Q: What does DFT (LDA) give for C4 Si1 Ti1 V2 in P3m1?
A: The volume is 11.1 Å³/atom.

Task: estimate the DFT (r2SCAN) result for Cu1 Ga1 Mg4 in I422 (remark: doubtful: the k-mesh, or the interpolation on it, may be too coarse).
Answer: lattice constant a 6.581 Å and lattice constant c 5.241 Å

Q: What does DFT (r2SCAN) give for ordered K0.5Na0.5SnBi in P4mm?
A: The density is 5.279 g/cm³, the mean distance to the nearest neighbour is 3.263 Å, the lattice constant a is 5.563 Å, the lattice constant c is 7.292 Å and the mean distance from the Sn site to its 4 nearest neighbours is 3.145 Å.

Q: What does AM05 give for In3BPSb3 in R3m?
A: The volume is 28.6 Å³/atom.

Task: estimate the PET-OMAD-S (machine-learned potential) result for Si1 Zr2 in I4/mcm.
Answer: bulk modulus 113 GPa

Q: What does PET-OMat-S+D3(BJ) (machine-learned potential) give for PbHfO3 in R3m (-0.75% biaxial strain in the (0001) plane)?
A: The volume is 14.2 Å³/atom.
Measurements on unstrained PbHfO3 (Pbam) find a volume of 14.10 Å³/atom (100 K, diffraction).

Q: What does EAM (force field) give for Cu2 Pt1 in P-3m1?
A: The volume is 12.4 Å³/atom.

Task: estimate the hybrid DFT (HSE06) result for Al2Ga2P3As in P3m1 (remark: without LO-TO splitting).
Answer: highest zone-center phonon frequency 451 cm-1